{"compound": "hexagonal barium sulfide (BaS)", "space_group": "P6_3/mmc", "method": "WC", "remark": "doubtful: it includes the strain energy of another functional's geometry", "ΔHf [eV/atom]": -2.21, "experiment": "BaS (Fm-3m): formation enthalpy -460 kJ/mol, or -2.384 eV/atom (298 K)"}
{"compound": "L12 Pt3Fe", "space_group": "Pm-3m", "method": "DFT-PBEsol", "remark": "not the ground state", "ΔHf [eV/atom]": -0.18, "experiment": "formation enthalpy -82.6 kJ/mol (give or take 0.024)"}
{"compound": "ordered FeSe0.25S0.75", "system": "free-standing 2D crystal", "method": "SevenNet-0 (machine-learned potential)", "ΔHf [eV/atom]": -0.51}
{"compound": "monoclinic zinc cadmium tin oxide (Zn2CdSn3O6)", "space_group": "Cm", "method": "SevenNet-l3i5+D3(BJ) (machine-learned potential)", "ΔHf [eV/atom]": -1.22}
{"compound": "orthorhombic MgSnCdZnO4", "space_group": "Pmmm", "method": "DFT-r2SCAN", "remark": "doubtful: it includes the strain energy of another functional's geometry", "ΔHf [eV/atom]": -1.46}
{"compound": "BiSb3Se4Te2", "space_group": "Pm", "method": "PET-OMAD-S+D3(BJ) (machine-learned potential)", "ΔHf [eV/atom]": -0.21}
{"compound": "rhombohedral Ni8TiGeSi6", "space_group": "R3", "method": "AM05", "ΔHf [eV/atom]": -0.54}
{"compound": "rhombohedral SnGeSeTe", "space_group": "R3m", "method": "DFT-PBEsol", "ΔHf [eV/atom]": -0.26}
{"compound": "ScGaAl2O6", "space_group": "Pm", "method": "DFT-PBEsol", "ΔHf [eV/atom]": -2.88}
{"compound": "orthorhombic vanadium niobium sulfide (VNbS4)", "space_group": "Cmmm", "method": "PET-OMat-S (machine-learned potential)", "ΔHf [eV/atom]": -0.80}
{"compound": "orthorhombic tantalum vanadium nitride (TaVN2)", "space_group": "Imm2", "method": "DFT-PBEsol", "ΔHf [eV/atom]": -1.36}
{"compound": "rhombohedral Ge2SnN4", "space_group": "R3m", "method": "DFT-r2SCAN", "remark": "doubtful: it includes the strain energy of another functional's geometry", "ΔHf [eV/atom]": 0.07}
{"compound": "ilmenite LiNbO3", "method": "vdW-DF", "remark": "doubtful: it includes the strain energy of another functional's geometry", "ΔHf [eV/atom]": -2.74, "experiment": "LiNbO3 (rhombohedral, R3c): formation enthalpy -1342 kJ/mol (powder, 298 K, oxide melt solution calorimetry with thermochemical cycle)"}
{"compound": "Rb4SeS4", "space_group": "P-43m", "method": "DFT-PBEsol", "remark": "doubtful: it includes the strain energy of another functional's geometry", "ΔHf [eV/atom]": -0.69}
{"compound": "AlInPAs", "space_group": "I212121", "method": "DFT-r2SCAN", "remark": "doubtful: it includes the strain energy of another functional's geometry", "ΔHf [eV/atom]": -0.54}
{"compound": "monoclinic indium gallium aluminum nitride (In3GaAl2N6)", "space_group": "Cm", "method": "rSCAN", "remark": "doubtful: it includes the strain energy of another functional's geometry", "ΔHf [eV/atom]": -0.64}